Calculated properties

* tetragonal calcium titanate: HSE computed energy band gap 3.9 eV; vs measured: CaTiO3 (orthorhombic perovskite, Pnma): band gap 3.46 eV
* BaBiSe3 [P212121]: a search for surface states (r²SCAN+rVV10) (remark: may differ on a face or cut of like energy; a narrow gap among heavy atoms, without spin-orbit coupling) computed extent of unoccupied surface states into the band gap 0.38 eV, computed energy by which filled surface states extend into the bandgap 0.01 eV, computed total in-gap energy width of surface states 0.39 eV
* HoGa2 [P6/mmm], (11-21) surface: r²SCAN E_surf 1.4 J m⁻²
* double perovskite Ca2InO6Ta: r²SCAN mass per unit volume 6.28 g/cm3, energy above the lowest-energy combination of other phases -12 meV atom⁻¹, cohesive energy 6.14 eV atom⁻¹
* Co2GaTi (110) [Fm-3m]: r²SCAN H2O adsorption energy (r2SCAN) -0.87 eV, NH3 adsorption energy (r2SCAN) -1.14 eV, E_ads(H2O) − E_ads(NH3) (r2SCAN) 0.27 eV
* GaAl2N3 [Cm]: HSE computed energy band gap 4.7 eV; vs measured: GaAl2N3 (alloy, P63mc): band gap 4.87 eV (film, optical transmittance and reflectance)
* pyrochlore Y2Hf2O7 [Fd-3m], (331) surface: r²SCAN E_surf 1.3 J m⁻²
* Ta5B6 [Cmmm], (131) surface: r²SCAN workfunction 4.4 eV
* BiCaO6SmSr [Pc]: r²SCAN+rVV10 (remark: 4f moments left out) magnetic moment per atom 0.0 μB per atom
* MgZr8 [Cmcm]: GGA-PBEsol bulk modulus B 91 GPa
* tetragonal indium monotelluride (110) [I4/mcm]: RPBE valence band maximum below the vacuum level 4.3 eV
* C3O2Y8 (310) [C2/m]: r²SCAN+rVV10 workfunction 2.8 eV
* Th4Ni2InGe4 [C2/m]: r²SCAN surface energy of the most stable facet and termination 0.92 J m⁻², Φ (lowest-energy face, lowest-energy termination) 4.18 eV
* SbSc3Te2 [R-3m]: GGA-PBEsol volume per atom 25 Å3/atom
* Ba4O16RuSn11 [P1]: HSEsol largest atom-resolved magnetic moment 1.17 μ_B, saturation magnetisation μ_0M_s 0.00 T
* Mn4FeGe3 [P-31m]: r²SCAN magnetic moment per atom 1.9 μB per atom; vs measured: Mn0.8Fe0.2Ge0.6 (alloy, P63/mcm): saturation moment per atom 1.469 μB (saturation moment per metal atom)
* Pd2Te [Cmc21]: r²SCAN enthalpy of formation -0.3 eV atom⁻¹
* Mo2GaC MAX phase [P63/mmc]: DFT-LDA shear modulus μ 106 GPa, modulus of elasticity in tension 274 GPa
* Al5CoFe4 [P4/mmm], neutral Fe vacancy defect (v_{Fe}), at the Fe-rich extreme: r²SCAN defect formation enthalpy ΔHf 1.0 eV
* BaO5PdPr2 [P4/mbm]: GW (G₀W₀@r²SCAN) (remark: 4f levels left out) computed energy band gap 4.2 eV
* LiTe6Ti3 [P-3m1]: r²SCAN+rVV10 enthalpy of formation -0.9 eV atom⁻¹
* Y7MnAl24O48 [P1]: r²SCAN (remark: the magnetic order is undecided) largest atom-resolved magnetic moment 3.37 μ_B, saturation magnetisation μ_0M_s 0.05 T, energy gain of the FM state over the most stable alternative spin configuration 0.0 meV per magnetic atom
* HfOZr2 [C2/c]: r²SCAN shear modulus μ 71 GPa, modulus of elasticity in tension 184 GPa
* ErRbTe2 (10-14) [R-3m]: the study of adsorption in HSE06+D4 (starting from r²SCAN+rVV10's structures) CO adsorption energy (HSE06+D4) -0.67 eV